Calculated properties

Measurements on Nb2CaO6 (Pbcn) find a volume of 12.41 Å³/atom (diffraction).
Task: estimate the r2SCAN result for Nb₂CaO₆ in C2/m.
Answer: volume 13.8 Å³ per atom

Q: What does r2SCAN give for Al₃Tm₂Si₂ in C2/m?
A: The elastic tensor component C11 is 204 GPa, the elastic tensor component C12 is 55.4 GPa, the elastic tensor component C13 is 32.6 GPa, the elastic tensor component C22 is 180 GPa, the elastic tensor component C23 is 69.1 GPa and the elastic tensor component C33 is 179 GPa.